Computed values

Crystal, Space group, Case, measured, Theory, Remark, Result
BeZnS2 (beryllium zinc sulfide), "P-4m2, tetragonal", uniaxial [100] strain of -0.5%, -, GGA-PBEsol, -, Poisson's ratio (Hill average) 0.277; longitudinal speed of sound in a polycrystal 6.592 km/s; transverse speed of sound in a polycrystal 3.660 km/s; elastic Debye temperature 476.7 K
B2 cobalt aluminide, "Pm-3m, cubic", uniaxial [110] strain of +1.5%, -, GGA-PBEsol, doubtful, mean Fermi velocity 2.904 10⁵ m/s
TiTaC (titanium tantalum carbide), "R3m, rhombohedral", -, -, r²SCAN, -, lattice constant a 3.101 Å; lattice constant c 14.61 Å; density 9.861 g/cm³; mean distance to the nearest neighbour 2.128 Å
ScNi intermetallic, "Pm-3m, cubic", -, a = 3.171 Å (CsCl type), GGA-PBEsol, -, lattice constant a 3.123 Å; density 5.649 g/cm³; mean distance to the nearest neighbour 2.705 Å; mean distance from Ni to its 8 nearest neighbours 2.705 Å
LuBi2O4Cl, P4/mmm, -, -, HSE06@PBE, -, calculated band gap 2.44 eV
rock-salt ScS, Fm-3m, at 2.5 GPa, -, PET-OMAD-S (machine-learned potential), -, shear modulus (Hill average) 61.24 GPa; Young's modulus (Hill average) 155.9 GPa; elastic constant C11 294.3 GPa; elastic constant C12 24.30 GPa; elastic constant C44 33.76 GPa; Poisson's ratio (Hill average) 0.273
B2AsSb, R3m, +1.5% uniaxial strain along [0001], -, GGA-PBEsol, -, calculated band gap 0.56 eV
B2 HfRu, -, -, volume = 16.90 Å³/atom (diffraction), GGA-PBEsol, -, volume 16.5 Å³/atom
antifluorite magnesium silicide, -, -, "shear modulus = 47.6 GPa (Voigt average from measured stiffnesses), Young's modulus = 110 GPa (resonant ultrasound), C11 = 121 GPa, C12 = 22 GPa (single crystal, 298 K, adiabatic), C44 = 46.4 GPa (single crystal, 298 K, adiabatic)", GGA-PBE, -, shear modulus (Hill average) 45.62 GPa; Young's modulus (Hill average) 106.8 GPa; elastic constant C11 116.2 GPa; elastic constant C12 22.93 GPa; elastic constant C44 44.95 GPa
CsCl-type ruthenium aluminide, -, (001) in-plane biaxial strain of -2%, -, PET-OMAD-S (machine-learned potential), -, "energy relative to the unstrained cell 9.602 meV/atom; mean in-plane stress, positive in tension -6.017 GPa"
fluorite-type mercuric fluoride, -, -, "bulk modulus = 94.4 GPa (powder, high-pressure X-ray diffraction)", r2SCAN+rVV10, -, bulk modulus 111 GPa
CdHgTe2, P3m1, -, -, HSE, -, calculated smallest direct gap 0.515 eV
A15 V3Au, Pm-3n, -, -, LAK, doubtful: it includes the strain energy of another functional's geometry, energy of formation 0.02 eV/atom
antifluorite diiridium phosphide, -, -, -, GGA-PBE, -, energy of formation -0.40 eV/atom
SrMg2N2 (strontium magnesium nitride), "P-3m1, trigonal", "+1.6% [11-20] uniaxial strain, lateral dimensions fixed", -, HSE06@PBE, -, calculated band gap 2.86 eV
GaBPSb, P3m1, "+3% biaxial strain in the (0001) plane, other dimensions held", -, PET-OMAD-S (machine-learned potential), -, "energy relative to the unstrained cell 22.11 meV/atom; mean in-plane stress, positive in tension 5.872 GPa"
TaMo, P4/nmm, on the lattice of WMo, -, r²SCAN, -, density of states within about 0.2 eV of the Fermi level 0.541 states/eV per atom; mean Fermi velocity 7.882 10⁵ m/s
Cs3RbF4 (cesium rubidium fluoride), "Pm-3m, cubic", -, -, GGA-PBEsol, -, birefringence (extraordinary less ordinary index) 0.000
AlBNP, P3m1, at 4 GPa, -, PET-OMat-S+D3(BJ) (machine-learned potential), -, mean lattice thermal conductivity at 300 K 204.4 W/(m K); lattice thermal conductivity across the c axis at 300 K 242.3 W/(m K); lattice thermal conductivity along the c axis at 300 K 128.7 W/(m K); mean lattice thermal conductivity at 300 K with a single isotope of each element 209.2 W/(m K)
cubic strontium fluoride, -, pressurized to 15 GPa, SrF2 (Fm-3m) at ambient pressure: volume = 16.26 Å³/atom (diffraction), GGA-PBE, -, volume 14.3 Å³/atom
bismuth oxysulfide (Bi2O2S), "P-3m1, trigonal", -, -, GGA-PBEsol, without LO-TO splitting, top optical phonon 376 cm-1
Ga2AlAs3 (gallium aluminum arsenide), "I-4m2, tetragonal", "+2.25% [100] uniaxial strain, lateral dimensions fixed", -, PET-MAD-S 1.6 (machine-learned potential), -, "energy relative to the unstrained cell 4.453 meV/atom; uniaxial stress, positive in tension 2.734 GPa"
Sr2ZnN2 (strontium zinc nitride), "I4/mmm, tetragonal", -, -, HSE06@PBE, -, calculated smallest direct gap 1.693 eV
B2 PdIn, -, -, -, GGA-PBEsol, -, "density of states within about 0.2 eV of the Fermi level 0.346 states/eV per atom; mean Fermi velocity 10.05 10⁵ m/s; Drude plasma energy (mean over directions) 7.791 eV; resistivity times mean free path, ρλ (mean over directions) 8.869 10⁻¹⁶ Ω m²"
boron subphosphide (B6P), "R-3m, rhombohedral", -, -, HSE06@PBE, -, calculated smallest direct gap 3.476 eV
CaGaSnH (calcium gallium tin hydride), "P3m1, trigonal", -, -, GGA-PBEsol, -, shear modulus (Hill average) 33.25 GPa; Young's modulus (Hill average) 80.73 GPa; elastic constant C11 119.4 GPa; elastic constant C12 35.91 GPa; elastic constant C13 20.99 GPa; elastic constant C33 58.83 GPa
Ga3P2Sb, "I-4m2, tetragonal", -, "Ga3P2Sb (alloy, F-43m): band gap = 1.7 eV (film, spectroscopic ellipsometry)", r2SCAN+D3(BJ), -, calculated band gap 0.86 eV
L12 LaPd3, "Pm-3m, cubic", -, a = 4.233 Å (ordered Cu3Au type), GGA-PBEsol, -, density 10.61 g/cm³; mean distance to the nearest neighbour 2.938 Å; lattice constant a 4.155 Å; mean distance from Pd to its 12 nearest neighbours 2.938 Å
rock-salt indium phosphide, "Fm-3m, cubic", -, -, r²SCAN, -, electron-phonon coupling constant λ 1.364; electrons' mean free path at 300 K 2.470 nm
KYS2 (potassium yttrium sulfide), "R-3m, rhombohedral", pressurized to 4 GPa, "KYS2 (R-3m): optical gap = 4.01 eV (at room temperature, from photoluminescence excitation spectra, on an Eu-doped single crystal)", HSE06@PBE, -, calculated band gap 3.16 eV
InAl2PAs2, "P3m1, trigonal", -, -, SCAN, -, hole mass (harmonic mean over directions) 0.230 m_e
Ti2AlN, P63/mmc, -0.5% biaxial strain in the (0001) plane, unstrained Ti2AlN (P63/mmc): resistivity = 25 μΩ cm (ceramic), GGA-PBEsol, -, phonon-limited resistivity at 300 K 17.7 μΩ cm